Simulation summary

Within r2SCAN+U, gadolinium copper zinc oxide (Gd<sub>7</sub>Cu<sub>16</sub>ZnO<sub>32</sub>) in P1, no. 1 is found to have a rigidity modulus of 64 GPa and an elastic modulus of 169 GPa.

Lu3Bi2O5Cl5 in P21/m was studied in PBE0, where its calculated energy gap equals 5.43 eV.

Within r²SCAN, Ra<sub>4</sub>CuAsS<sub>3</sub> (11-20) in P6<sub>3</sub>/mmc, no. 194 is found to have a surface energy per unit area of 0.63 J m-2.

ordered AgInHf<sub>0.5</sub>Ti<sub>0.5</sub>S<sub>4</sub> (110) in P222<sub>1</sub>, no. 17 (slab: large) was studied in the study of adsorption in HSE06 (starting from r2SCAN+rVV10's structures), where its HSE06 adsorption energy of CO equals -0.48 eV.

FeNi15Ga2Sb2 in R-3m was studied in r²SCAN, where its atomic volume equals 11.6 A^3/atom.

Within the study of doping limits (r2SCAN, against HSE06's band edges), cesium tellurate in Pnma, no. 62 is found to have an n-type pinning energy below the CBM of 0.47 eV.

Within r²SCAN, yttrium oxyborate in Pnma, no. 62 is found to have a magnetic moment per atom of 0.00 μB per atom.

Within HSE, indium aluminum nitride (InAl<sub>2</sub>N<sub>3</sub>) in Cmc2<sub>1</sub>, no. 36 is found to have a calculated direct gap E<sub>g</sub>^dir of 3.51 eV and a calculated band gap including spin-orbit coupling of 3.51 eV.

Within r2SCAN+rVV10, AgIn3Te2Se3 in P1 is found to have an atomic volume of 30.6 A^3/atom.

Within r²SCAN, the (041) surface of YReB4 in Pbam is found to have an E<sub>vac</sub> − E<sub>F</sub> of 3.96 eV.

Within HSE, AgZn<sub>6</sub>AlTe<sub>2</sub>S<sub>6</sub> in Cm, no. 8 is found to have a calculated direct gap E<sub>g</sub>^dir of 2.80 eV and a calculated band gap including spin-orbit coupling of 2.73 eV.

Ruddlesden-Popper barium orthoplumbate was studied in r²SCAN, where its magnetic moment per atom equals 0.00 μB per atom.

Sr<sub>4</sub>In intermetallic in P2<sub>1</sub>/c, no. 14 was studied in r²SCAN, where its rigidity modulus equals 9 GPa and its elastic modulus equals 23 GPa.

zinc beryllium sulfide (ZnBeS<sub>2</sub>) in Pna2<sub>1</sub>, no. 33 was studied in r²SCAN, where its rigidity modulus equals 49 GPa and its elastic modulus equals 125 GPa.

SrThSbS in P4/nmm, no. 129 was studied in r2SCAN+rVV10, where its magnetic moment per atom equals 0.00 μB per atom.

Within r²SCAN, Zn5OS4 in Cmc21 is found to have a density ρ of 4.33 g/cm3, a signed distance to the hull of all other phases (positive above) of 44 meV/atom and a cohesive energy E<sub>c</sub> of 3.27 eV atom⁻¹.

rocksalt zinc oxide (331) in Fm-3m, no. 225 was studied in r²SCAN, where its surface energy per unit area equals 1.38 J m-2.

CuIn2Al2F15 in P-1 was studied in r2SCAN+rVV10, where its density ρ equals 4.50 g/cm3, its signed distance to the hull of all other phases (positive above) equals 10 meV/atom and its cohesive energy E<sub>c</sub> equals 4.54 eV atom⁻¹.

TiAs2O7 in P21/c was studied in HSE, where its atomic volume equals 14.2 A^3/atom. As measured, it has a volume of 13.49 Å³/atom (298 K, diffraction).

Within RPBE, the (310) facet of InSn<sub>4</sub>Bi intermetallic in C2/m, no. 12 is found to have an E<sub>vac</sub> − E<sub>F</sub> of 3.80 eV.

Within DD-RSH-CAM with spin-orbit coupling, CdBe4Te5 in Pmn21 is found to have a calculated energy gap of 1.95 eV.

Within r²SCAN, a neutral N vacancy in Y2AlN3 in Pnma is found to have a change in total cell magnetization due to one vacancy of 0.00 Bohr magnetons.

Within r²SCAN, ZrP2 in I4/mcm is found to have a heat of formation of -1.10 eV atom⁻¹.

Within PBEsol, at the ground state's structure, CALYO in Pnma, no. 62 (site: Ca) is found to have an estimated depth of the Ce³⁺ 5d level below the conduction band edge of 0.80 eV.